Calculated properties

thortveitite-type In₂Ge₂O₇(110) surface (C2/m, #12), 16.0 Å thin film
functional: DFT-LDA
calculated smallest direct gap: 1.414 eV
lab value: bulk In2Ge2O7 (C2/m): band gap 4.43 eV

anatase TiO₂ (I4₁/amd, #141)
functional: GGA-PBE
calculated smallest direct gap: 2.424 eV
lab value: smallest direct gap 3.98 eV (anatase, experiment quoted from earlier work)

Al5P4As (I-4), (100) surface, 17.6 Å film
functional: HSE
calculated smallest direct gap: 1.663 eV

Ga2AlPAs2 (I-4m2), (100) surface, 7.9 Å film
functional: HSE06@PBE
calculated smallest direct gap: 2.269 eV

ZnO(110) surface (F-43m, #216), 6.4 Å thin film
functional: HSE06@PBE
calculated smallest direct gap: 3.001 eV
lab value: bulk ZnO (zinc blende, F-43m): band gap 3.27 eV

Pb₂SSe(100) surface (Pmmn, #59), 8.6 Å thin film
functional: WC
calculated smallest direct gap: 1.300 eV
lab value: bulk PbS0.5Se0.5 (alloy, Fm-3m): band gap 0.33 eV (300 K)

α-MgH₂(001) surface, 13.5 Å thin film
functional: HSE
calculated smallest direct gap: 4.912 eV

theta-Al₂O₃
functional: GGA-PBEsol
calculated smallest direct gap: 4.558 eV
lab value: Al2O3 (α, R-3c): band gap 8.8 eV (300 K)

AlGa₂P₂Sb, (11-20) slab, slab thickness of about 8 Å, indexed in the ordered cell, Sb atoms nearest the surface replaced with As
functional: HSE06@PBE
calculated smallest direct gap: 1.910 eV

HfO2, (100) film, about 8 Å thick
functional: HSE06@PBE
calculated smallest direct gap: 5.892 eV

Bi₂Te₃ (R-3m, #166), atomically thin sheet, N = 3 layers
functional: PBE+D3(BJ)
calculated smallest direct gap: 0.465 eV
lab value: bulk Bi2Te3 (R-3m): smallest direct gap 0.18 eV

Ga2NAs (R3m), (11-20) surface, 7.1 Å film
functional: GGA-PBEsol
calculated smallest direct gap: 0.580 eV